Computed values

Within r2SCAN, α-quartz silicon(IV) oxide is found to have a volume of 12.6 Å³/atom. Measurements on SiO2 (P3221) find a volume of 12.62 Å³/atom (diffraction).

Zr2Ta3Re (space group P63/mmc) was studied in r2SCAN, where its volume equals 19.5 Å³/atom.

Within r2SCAN, La3MnN5 (space group I4/mcm, no. 140) is found to have a volume of 14.7 Å³/atom.

ZrNb3V8B8C4 (space group Cmmm, no. 65) was studied in r2SCAN, where its volume equals 10.0 Å³/atom.